Calculated properties

Experiment gives Al0.75Ga0.25N (alloy, wurtzite, P63mc) a band gap of 5.25 eV (film, 300 K, deep-UV photoluminescence). With HSE06@PBE, we obtain for tetragonal GaAl3N4 in P-4m2 (+1% strain applied along the [001] axis) a calculated E_g of 4.50 eV.
Calculations on BeCl2 in P3121 with PBE (remark: doubtful) yield a direction-averaged hole mass m_h (harmonic mean) of 4.243 mₑ.
With PET-OMAD-S (machine-learned potential), we obtain for B2 ScCd in Pm-3m a B_0 of 70 GPa.
In experiments on unstrained ReO3 (Pm-3m), the resistivity is 9.2 μΩ cm (295 K). Calculations on cubic rhenium trioxide in Pm-3m (-0.75% strain applied along the [110] axis) with PBEsol yield a room-temperature resistivity of 4.8 uOhm cm.
Calculations on cubic Cr3W in Fm-3m with PBEsol yield a calculated density of 11.41 g/cm3, a mean nearest-neighbour (NN) spacing of 2.523 Å, a lattice constant a of 5.826 Å, a mean nearest-neighbour (NN) distance of chromium for a coordination number of 8 of 2.523 Å and a mean nearest-neighbour (NN) distance of tungsten for a coordination number of 8 of 2.523 Å.
Calculations on trigonal MgZnTe2 in P3m1 with PBEsol (remark: without LO-TO splitting) yield a top zone-centre optical mode of 262 cm-1.
With LDA, we obtain for trigonal TiSiC2 in P3m1 (uniaxial [0001] strain of +2%, laterally clamped) (remark: doubtful) a CBM effective mass of 0.26 mₑ.
With HSE06, we obtain for calcium carbide-I in I4/mmm (+1.5% strain applied along the [110] axis) a calculated E_g of 2.52 eV.
Calculations on tetragonal HfNbC2 in P4/mmm with r2SCAN yield a B_0 of 278 GPa.
With PBE, we obtain for Ge2SiC in P-4m2 (-3% uniaxial strain along [001]) a DOS within ~0.2 eV of E_F of 0.050 states/eV per atom.
Calculations on orthorhombic SrPb in Cmcm with PBEsol yield a calculated E_g of 0.00 eV.
Calculations on cubic aluminum phosphide (at 1 GPa) with PBEsol yield an atomic volume of 20.3 Å³/atom.
Experiment gives Ta2B (C16 (Al2Cu type), I4/mcm) a band gap of 0 eV (a metal, no gap). With PBEsol, we obtain for Ta2B in P-3m1 a calculated E_g of 0.00 eV.
Experimentally, InP (F-43m) has a volume of 25.27 Å³/atom (diffraction). With LDA, we obtain for wurtzite InP in P63mc an atomic volume of 24.9 Å³/atom.
With PBEsol, we obtain for tetragonal lithium cyanamide (Li2CN2) in I4/mmm ((001) plane strained biaxially by +3%, remaining dimensions unchanged) a CBM effective mass of 0.77 mₑ.
Calculations on rhombohedral ZrTiC in R3m with PBEsol yield a basal-plane ρ_e-ph at room temperature of 19.06 uOhm cm, a phonon-limited electrical resistivity ρ_c at room temperature of 36.63 uOhm cm, an e-ph coupling constant of 0.272 and an electron mean free path at room temperature of 7.011 nm.
In the lab, SrGaSnH (P3m1) shows a volume of 22.59 Å³/atom (diffraction). Calculations on trigonal SrGaSnH in P3m1 with PBE yield an atomic volume of 22.6 Å³/atom.
Calculations on tetragonal CuIr in P4/mmm with vdW-DF-cx yield an enthalpy of formation of 0.28 eV/atom.
With PBEsol, we obtain for trigonal AlBPSb in P3m1 (at 12 GPa) (remark: without LO-TO splitting) a top zone-centre optical mode of 742 cm-1.
With GLLB-SC, we obtain for orthorhombic iron disulfide a direction-averaged hole mass m_h (harmonic mean) of 0.721 mₑ.
With PBEsol, we obtain for rhombohedral HfTiGe in R3m an enthalpy of formation of -0.20 eV/atom.
Calculations on trigonal Ta2NbCN2 in P3m1 with PBEsol yield an in-plane ρλ product of 9.659 10⁻¹⁶ Ω m², a Hill-averaged Poisson ratio of 0.232, a v_L (polycrystal) of 7.023 km s⁻¹, a transverse wave speed c_T in a polycrystalline solid of 4.150 km s⁻¹ and a Debye characteristic temperature from elastic data of 618.6 K.
Calculations on rhombohedral RbLuS2 in R-3m with r2SCAN yield a calculated minimum vertical band gap of 3.461 eV.
In the lab, BeTe (zinc blende, F-43m) at ambient pressure shows a band gap of 2.8 eV (300 K, indirect, optical reflection). With HSE06, we obtain for B3 beryllium telluride (at 6 GPa) a calculated E_g of 2.38 eV.
Calculations on orthorhombic Sr3LaBi2 in Immm with PBEsol yield a DOS within ~0.4 eV of E_F of 0.815 states/eV per atom and a mixing enthalpy with respect to I4/mmm Sr2Bi and I4/mmm La2Bi of 52.75 meV atom⁻¹.
With PET-MAD-S 1.6 (machine-learned potential), we obtain for tetragonal InYAl2N4 in I-4 a Hill shear modulus of 63.95 GPa, an isotropic Young's modulus in the Voigt–Reuss–Hill (VRH) scheme of 169.0 GPa, an elastic stiffness c11 of 231.0 GPa, an elastic stiffness c12 of 126.2 GPa, an elastic stiffness c13 of 138.5 GPa and an elastic stiffness c33 of 166.9 GPa.
Calculations on AlB2-type titanium diboride (uniaxial [1-100] strain of +2.4%, laterally clamped) with PBEsol yield a DOS within ~0.2 eV of E_F of 0.124 states/eV per atom, a ħω_p (directional average) of 3.428 eV, a ρ × λ (directional average) of 24.52 10⁻¹⁶ Ω m², a strain energy of 9.762 meV atom⁻¹ and an applied uniaxial stress (σ > 0 for tension) of 15.21 GPa.
Calculations on tetragonal titanium orthosilicate (TiSiO4) in I-4 (fixed GeSiO4 cell) with PBEsol yield a CBM effective mass of 3.30 mₑ.
With PBEsol, we obtain for cubic Sr4TeO3 in Pm-3m a Hill shear modulus of 38.89 GPa, an isotropic Young's modulus in the Voigt–Reuss–Hill (VRH) scheme of 95.20 GPa, a max. Γ phonon freq. (computed cell) of 287.1 cm-1, a Hill-averaged Poisson ratio of 0.224, a v_L (polycrystal) of 4.822 km s⁻¹ and a transverse wave speed c_T in a polycrystalline solid of 2.876 km s⁻¹.
Calculations on trigonal Au2AgIn in P3m1 with PET-OMAD-S (machine-learned potential) yield a B_0 of 109 GPa.
With SevenNet-0 (machine-learned potential), we obtain for trigonal PtCuAl in P3m1 a Hill shear modulus of 30.02 GPa, an isotropic Young's modulus in the Voigt–Reuss–Hill (VRH) scheme of 84.52 GPa, an elastic stiffness c11 of 197.2 GPa, an elastic stiffness c12 of 147.1 GPa, an elastic stiffness c13 of 109.7 GPa and an elastic stiffness c33 of 246.6 GPa.
With r2SCAN, we obtain for trigonal Zr2TaC2N in P-3m1 an in-plane ρλ product of 10.39 10⁻¹⁶ Ω m², a product of resistivity and electron mean free path along the c direction of 17.01 10⁻¹⁶ Ω m², a Hill-averaged Poisson ratio of 0.219, a v_L (polycrystal) of 7.554 km s⁻¹, a transverse wave speed c_T in a polycrystalline solid of 4.533 km s⁻¹ and a Debye characteristic temperature from elastic data of 651.5 K.